DFT results

compound	symmetry	system	experiment	method	remark	cell volume per atom [Å^3/atom]
AuSbTe₂	R3m	-	-	PET-OMAD-S (machine-learned potential)	-	26.3
zinc oxide (ZnO)	-	-	volume = 11.80 Å³/atom (diffraction)	DFT (LDA)	-	11.2
Ga3AlAs4	Pm	-1% biaxial strain in the (001) plane	-	DFT-PBEsol	-	22.6
NbW₂	Fmmm	-	-	PET-OMat-S (machine-learned potential)	-	16.8
Cl₂MgP₂Ti₂	Cm	-	-	PET-OMat-S (machine-learned potential)	-	19.7
Hf7ZrC8	C2/m	at 10 GPa	-	DFT-PBE	-	12.2
BeHgTe₄Zn₂	C2	-	-	SevenNet-0 (machine-learned potential)	-	29.3
HfSi₄TaTi₂	Pmmm	-	-	DFT (r2SCAN)	-	15.6
BaO₆Ru₂Sr	Fm3̄m	-	-	LAK	doubtful: the cells may be in different spin or electronic states, so their differences needn't come from the stated change	13.2
In₅Sn	R32	(0001) biaxial strain, ε = -1%	-	SevenNet-l3i5 (machine-learned potential)	doubtful: it relaxed to a cell whose proportions differ from the given one's by over 8%	27.5
NbO₆Sr₂Ti	P4/mmm	+1.6% uniaxial deformation along [110]	-	DFT (r2SCAN)	-	12.7
CrN₃Sr₂	P1̄	6 GPa	CrN3Sr2 (P-1) at ambient pressure: volume = 15.60 Å³/atom (173 K, diffraction)	DFT-PBEsol	-	14.4
CuO	P42/mmc	+2.4% uniaxial strain along [001]	unstrained CuO (C2/c): volume = 10.13 Å³/atom (diffraction)	DFT-PBE	-	11.3
C₃Si₂Sn	P3m1	-	-	PET-OMAD-S+D3(BJ) (machine-learned potential)	-	11.9
AlGaIn₂P₄	P3m1	P3m1 atomic arrangement with 40% mixed pairs	-	DFT-PBE	-	23.6
AlCo₂Ta	P4/mmm	AFM, alternating (001) planes	-	DFT-PBEsol	-	12.7